First-principles data

Sr₂GeS₄ (P2₁/m) was studied in r2SCAN, where its volume equals 25 Å³/atom.
Th3Ge2 (P4/mbm) was studied in r2SCAN, where its volume equals 27 Å³/atom. When Th3Ge2 (P4/mbm) is measured, the volume is 26.51 Å³/atom (diffraction).